formula, symmetry, system, functional, volume [Å³ per atom], expt.
ordered Si0.5Sn0.5, "P3m1, trigonal", -, PET-OMAD-S (machine-learned potential), 26.9, -
ordered SrTi0.5Zr0.5O3, "P4/mmm, tetragonal", -, PBE, 13.6, -
delta′-NbN, P63/mmc, started as P63/mmc, PBE, 10.7, volume 10.55 Å³/atom (diffraction)
GdTeO3F, "P-1, triclinic", -, PBE+U, 18.4, -
rock-salt zinc oxide, "Fm-3m, cubic", -, CHGNet 0.3.0 (machine-learned potential), 10.2, ZnO (P63mc): volume 11.80 Å³/atom (diffraction)
HfSi5N8, Pm, -, PET-OMAD-S+D3(BJ) (machine-learned potential), 11.3, -
rhombohedral Sb, R-3m, -, PET-OMat-S (machine-learned potential), 32.0, volume 30.14 Å³/atom (diffraction)
Bi3Sb, "Pm, monoclinic", uniaxial strain ε = +2.25% along [001], MACE-MPA-0 (machine-learned potential), 36.4, -
ω-titanium, -, -, EAM (force field), 18.1, Ti (P63/mmc): volume 17.66 Å³/atom (diffraction)
anti-K2NiF4-type Ca4Sb2O, -, -, PBEsol, 24.9, volume 25.53 Å³/atom (diffraction)
LaZn2, Imma, +0.8% biaxial strain in the (001) plane, PBEsol, 21.2, unstrained LaZn2 (Imma): volume 23.00 Å³/atom (diffraction)
WVCN, "I-4m2, tetragonal", -, PBEsol, 9.4, -
Mn3Co3Al2, "P-4m2, tetragonal", -, PBEsol, 11.5, -
Cu2Sc3GaO8, "R-3m, rhombohedral", under biaxial strain of -3% in the (11-20) plane, PBE, 11.5, -
ordered GaP0.25Sb0.75, "Amm2, orthorhombic", -, PET-OMat-S (machine-learned potential), 27.6, -
matlockite PbFCl, -, -, PW91, 20.8, volume 20.40 Å³/atom (diffraction)